First-principles data

Be3Pd2Ni [P4/mmm, no. 123] by r2SCAN meta-GGA → phonon-limited resistivity at 300 K along the most conductive direction (r2SCAN) 7.15 micro-ohm cm, ratio of the largest to the smallest principal resistivity calculated with r2SCAN 1.47, electrical resistivity due to phonon scattering at 77 K, calculated with Ziman's formula and the r2SCAN functional 0.95 micro-ohm cm, temperature coefficient of the phonon-limited resistivity at 300 K 0.41 % per K, electron transport lifetime τtr at 300 K (Drude model, r2SCAN) 17.1 fs, plasma energy ħω_p (r2SCAN) 5.98 eV
barium chlorite (Ba(ClO2)2) [C2, no. 5] by DD-r²SCANH with spin-orbit coupling → calculated energy band gap 5.89 eV
AlZnY [P6_3mc, no. 186] by r2SCAN meta-GGA → calculated density 4.87 g cm⁻³, energy relative to competing phases -14 meV atom⁻¹, E_coh 3.59 eV per atom, DOS(EF) 0.15 per eV per atom
SrRb2GeO4 [P2_1/m, no. 11] by r2SCAN meta-GGA → volume per atom 19.0 Å^3/atom
PtMgY2 [Fm-3m, no. 225] by r2SCAN meta-GGA → volume per atom 23.2 Å^3/atom
Ga2Mn2S5 [P-3m1, no. 164] by HSE06 hybrid DFT → calculated energy band gap 1.53 eV; vs experiment: band gap = 1.58 eV (powder, diffuse reflectance)
Ti5Mg3C2O4 [R3m, no. 160] by r2SCAN meta-GGA (remark: the magnetic order is undecided) → largest local moment 0.20 μ_B, μ_0M_s 0.04 T, Fermi-level spin polarization magnitude 0.0 %, ferromagnetic stabilization energy relative to the lowest competing magnetic order 0.0 meV per magnetic atom
Fe2LiP2 [I4/mmm, no. 139] by r2SCAN meta-GGA → volume per atom 12.6 Å^3/atom
RhReMo6 [Pm-3, no. 200] by r2SCAN meta-GGA → calculated density 11.67 g cm⁻³, energy relative to competing phases 62 meV atom⁻¹, E_coh 5.84 eV per atom, DOS(EF) 0.79 per eV per atom
Hg3K2Se4 [Ibam, no. 72] by r²SCAN+rVV10 → electron DOS mass 0.22 m_e, electron effective mass in the lightest direction 0.15 m_e, m*e along the heaviest axis 0.33 m_e, CB to CB+1 separation ΔE at the CBM k-point 0.86 eV, hole density-of-states effective mass 4.58 m_e, hole effective mass in the lightest direction 1.25 m_e
Cu2MgSnSe4 [I-42m] by r²SCAN+rVV10 → volume per atom 23.7 Å^3/atom
SrBi2O4 [C2/m] by DFT (PBEsol) → volume per atom 18.2 Å^3/atom
ordered BiSI0.5Br0.5 [Pmm2, no. 25] by HSE06+D3 → formation energy from the elements -0.47 eV per atom
Hg3BrF5 [Cm, no. 8] by r²SCAN+D4 → formation energy from the elements -1.40 eV per atom
GaAuS2 [R-3m, no. 166] by r²SCAN+rVV10 → volume per atom 19.8 Å^3/atom
Zn2NCl [I-42d, no. 122] by HSE06 hybrid DFT → calculated lowest direct bandgap 3.17 eV; vs experiment: Zn2NCl (Pna21): band gap = 3.21 eV
ZnZr2 [I4/mmm, no. 139] by r2SCAN meta-GGA → calculated density 6.72 g cm⁻³, energy relative to competing phases 18 meV atom⁻¹, E_coh 4.48 eV per atom, DOS(EF) 0.94 per eV per atom
Li3ScB2O6 [P-3, no. 147] by r2SCAN meta-GGA → static dielectric constant 10.6
radium carbonate (RaCO3) [R3m, no. 160] by r2SCAN meta-GGA (remark: without LO-TO splitting) → highest phonon wavenumber at q = 0 (without LO–TO splitting) 1408 cm⁻¹
RuCaB [P4/nmm, no. 129] by r2SCAN meta-GGA → formation energy from the elements -0.36 eV per atom
KAsSe2 [P-1, no. 2] by r²SCAN+rVV10 → formation energy from the elements -0.69 eV per atom
PtSnSe [Pca21] by r2SCAN meta-GGA → static dielectric constant 27.1
ThH2Br2 [P6_3mc, no. 186] by optB86b-vdW → calculated density 6.74 g cm⁻³, energy relative to competing phases -54 meV atom⁻¹
CuLiAs2 [P2_1/c, no. 14] by r2SCAN meta-GGA → calculated density 5.21 g cm⁻³, energy relative to competing phases 133 meV atom⁻¹, E_coh 3.00 eV per atom, DOS(EF) 0.08 per eV per atom